First-principles data

DFT (r2SCAN) run on CdGa₄O₇(311̄) slab (C2/c, #15) finished: ionization energy = 6.64 eV
r2SCAN+DMFT at 600 K with a fixed double counting run on V₃MoO₆ (R3, #146), double counting: fixed, kelvin: 600 finished: spectral weight on magnetic ions normalised to the total at the poorer edge of the DMFT energy gap, assigned 0 if there is no gap or a broad band sets it = 0.00 %
DFT (r2SCAN) run on TaW₄ (R3̄m, #166) finished: hyperbolic window width ΔE = 0.00 eV, C* = 3, CIELAB L* = 78.6, color coordinate a* = 1, b* value = 2, lowest principal plasma energy = 6.61 eV
r2SCAN+rVV10 run on Ca₃Se₂S (Cc, #9) finished: calculated density = 2.57 g cm⁻³, E_hull (compound itself excluded from the hull) = 352 meV/atom, E_coh per atom = 4.55 eV per atom
DFT (r2SCAN) run on RuP (P2₁/c, #14) finished: ΔH_f = -0.63 eV per atom
DFT (r2SCAN) run on Ti2MoPd (P4/mmm) finished: hyperbolic window width ΔE = 0.00 eV, C* = 7, CIELAB L* = 83.3, color coordinate a* = -3, b* value = 7, lowest principal plasma energy = 3.68 eV
r2SCAN+rVV10 run on Nb₂O₂(SO₄)₃ (Pna2₁, #33) finished: magnetization M = 0.00 μB per atom
hybrid DFT (HSE06) run on perovskite CsCaF₃ finished: calculated VBM–CBM gap = 9.25 eV
AMSET without the carriers' screening of phonons (r2SCAN's bands fitted to HSE06's, with spin-orbit coupling) run on Cu₂CdCl₄ (P4̄2m, #111) finished: POP share of the total electron scattering rate at 900 K (pure crystal) = 93 %, AMSET peak σS² along the most favourable axis divided by σS² along the least favourable axis at equal n-type doping and 900 K = 1.0, maximum n-type power factor along the best axis at 900 K (AMSET) = 2.1 μW/(cm K²), electrical conductivity at an electron concentration of 10¹⁹ cm⁻³ and 900 K (AMSET) = 10 S/cm, AMSET-calculated mobility at 900 K for an electron concentration of 10¹⁹ cm⁻³ = 6 cm2/V·s
r2SCAN+rVV10 run on PrAl2Si2 (P-3m1), (10-11) surface finished: work function φ = 3.52 eV
r2SCAN+D4 run on Ac2Ge2Te (R-3m) finished: modulus of rigidity (G) = 24 GPa, elastic modulus (E) = 64 GPa
DFT (r2SCAN) run on AlVO4 (P-1) finished: integrated molar absorption coefficient of the strongest IR line = 773 km/mol per formula unit, total IR intensity per unit volume = 83.96 km/mol per Å³, strongest IR peak intensity normalized to the sum of all IR intensities = 13 %, highest Γ-point phonon frequency without LO–TO splitting = 1057 1/cm
hybrid DFT (HSE06) run on La2SbS5 (Pbam) finished: atomic volume = 22.7 A^3/atom
DFT (r2SCAN) run on ZrZn₂In (P4/mmm, #123) finished: bulk modulus B_0 = 102 GPa
r2SCAN+rVV10 run on hexagonal BiPO₄ (P3₁21, #152) finished: ΔH_f = -2.12 eV per atom [expt.: BiPO4 (monoclinic, P21/c): formation enthalpy = -1173 kJ/mol, or -2.026 eV/atom]
DFT (r2SCAN) run on orthorhombic ZnGeN2 (Pna21) finished: atomic volume = 11.4 A^3/atom [expt.: volume = 11.40 Å³/atom (diffraction)]
DFT (r2SCAN) run on Ba₃ZnAl₄ (P6₃mc, #186) finished: ΔH_f = -0.29 eV per atom
DFT (r2SCAN) run on MnCo₂Al₄(011̄2) slab (R3̄m, #166) finished: work function φ = 4.15 eV
DFT (r2SCAN) run on beta-Li₃TaO₄ (C2/c, #15) finished: κ_ph,a (300 K, r2SCAN BTE) = 2.85 W m⁻¹ K⁻¹, b-axis κ_l at room temperature obtained by solving the BTE with the r²SCAN functional = 2.85 W m⁻¹ K⁻¹, κ_ph ∥ c (300 K, BTE, r2SCAN) = 3.04 W m⁻¹ K⁻¹, Λ at κ_cum/κ_L = 0.5 (r2SCAN phonon BTE, 300 K) = 27.2 nm, κ_L (avg., isotopically pure, 300 K, r2SCAN-BTE) = 2.92 W m⁻¹ K⁻¹, fractional four-phonon contribution to the inverse lifetime of heat-carrying phonons at room temperature from Boltzmann transport theory at the r2SCAN level = 8.2 %
r2SCAN+rVV10 run on tetragonal BaO2 (I4/mmm), (001) surface finished: surface energy σ = 0.49 J/m²
r2SCAN+rVV10 run on Mn₃Fe(100) slab (Immm, #71) finished: surface energy σ = 2.13 J/m²
r2SCAN+U run on Bi₂FeGaO₆ (P1, #1) finished: modulus of rigidity (G) = 38 GPa, elastic modulus (E) = 100 GPa
r2SCANh run on Hf₃SnO₈ (P2, #3) finished: calculated direct band gap = 5.49 eV, calculated density = 8.96 g cm⁻³, E_hull (compound itself excluded from the hull) = 34 meV/atom
DFT (r2SCAN) run on Na₂PdSe₂ (Cmc2₁, #36) finished: atomic volume = 22.5 A^3/atom